DFT results

According to PBEsol, monoclinic nickel tungstate (+1.5% biaxial strain parallel to (100)) (remark: not the ground state) has a lowest optical phonon at the zone centre (negative if imaginary) of 93.98 cm⁻¹.
At the AM05 level, B6 Ta2 W1 [R-3m, #166] shows a formation energy of -0.53 eV/atom.
According to MACE-MPA-0 (machine-learned potential), As1 N2 P1 Ta4 [P-6m2, #187] (remark: without LO-TO splitting) has a highest zone-center phonon of 374 cm-1.
At the PBEsol level, As2 Ga1 In5 P4 [C2, #5] shows a hole mass (harmonic mean over directions) of 0.078 m_e.
At the r²SCAN+rVV10 level, Ni1 Pt7 [Fm-3m, #225] (+1% biaxial strain parallel to (001)) (remark: doubtful) shows a magnetic moment of 0.40 μB/atom.
At the PET-MAD-S 1.6 (machine-learned potential) level, Cd1 F6 Rb2 Zn1 [Fm-3m, #225] shows a bulk modulus of 72 GPa.
At the TM level, Cs1 S2 Sc1 [P63/mmc, #194] shows a formation energy of -1.85 eV/atom.
According to PBEsol, As1 N1 P6 Pt4 [P1, #1] has a shear modulus (Hill average) of 102.6 GPa, a Young's modulus (Hill average) of 259.3 GPa, a highest zone-centre vibration of the computed cell of 647.7 cm⁻¹, an energy of mixing from Pt2P3N and Pt2AsP3 in the P21 structure of 42.84 meV/atom, a Poisson's ratio (Hill average) of 0.264 and a longitudinal speed of sound in a polycrystal of 5.747 km/s.
At the LDA level, Ca1 Ni1 Se2 [Cmcm, #63] shows a density of states within about 0.2 eV of the Fermi level of 0.510 states/eV per atom.
According to r2SCAN, 2H-germanium carbide has a density of 5.904 g/cm³, a mean distance to the nearest neighbour of 1.974 Å, a lattice constant a of 3.220 Å, a lattice constant c of 5.301 Å and a shortest distance from Ge to another atom of 1.974 Å.
According to HSE06, Al2 As3 B2 N1 [C2, #5] has a computed band gap of 0.58 eV.
According to HSE06, Fr2Li3I5 [C2/m] has a computed band gap of 4.59 eV.
According to EAM (force field), TiTaCu [P4/nmm] (at 9 GPa) (remark: without LO-TO splitting) has a highest zone-center phonon of 280 cm-1.
According to rVV10, Al1 Ga1 S2 Se1 [Cm, #8] has a bulk modulus of 36 GPa.
At the vdW-DF-cx level, Ga1 Mg1 Ti1 Zn1 [Pmmm, #47] shows a volume of 16.0 Å³/atom.
According to MACE-MPA-0 (machine-learned potential), MoNi6Zn [P4/mmm] has a bulk modulus of 192 GPa.
At the HSE06 level, NbMo2Al9 [Fmmm] (remark: without LO-TO splitting) shows a highest zone-center phonon of 412 cm-1.
According to PBEsol, TaHf2W3 [P4/mmm] has an elastic constant C33 of 281.9 GPa, an elastic constant C44 of 74.56 GPa, a Poisson's ratio (Hill average) of 0.356, a longitudinal speed of sound in a polycrystal of 4.121 km/s, a transverse speed of sound in a polycrystal of 1.950 km/s and an elastic Debye temperature of 251.9 K.
At the PBEsol level, Mg6ZnO7 [I4/mmm] (+0.8% biaxial strain in the (110) plane) shows an energy relative to the unstrained cell of 1.042 meV/atom and a mean in-plane stress, positive in tension of 2.450 GPa.
At the HSE06 level, Rh3PtGa2 [P2/m] (+3% biaxial strain in the (001) plane) shows a computed band gap of 0.00 eV.
At the r2SCAN level, Ca1 Cl6 Rh1 [R-3m, #166] shows a formation energy of -1.35 eV/atom.
Experiment gives ZnAl2O4 (Fd-3m) a refractive index of 1.775 (powder, at 589 nm, grain immersion in white light). At the r2SCAN level, ZnAl2O4 spinel [Fd-3m] shows a mean electronic relative permittivity of 3.223, a long-wavelength refractive index (mean over directions) of 1.795 and a birefringence (extraordinary less ordinary index) of 0.000.
According to HSEsol+SOC, Cu4 Pb1 Sn1 Te6 [Cm, #8] has a density of states within about 0.4 eV of the Fermi level of 0.136 states/eV per atom.
At the PBEsol level, Au1 Sb2 Sn1 [Cmmm, #65] (P = 0.5 GPa) shows a lowest optical phonon at the zone centre (negative if imaginary) of 61.70 cm⁻¹.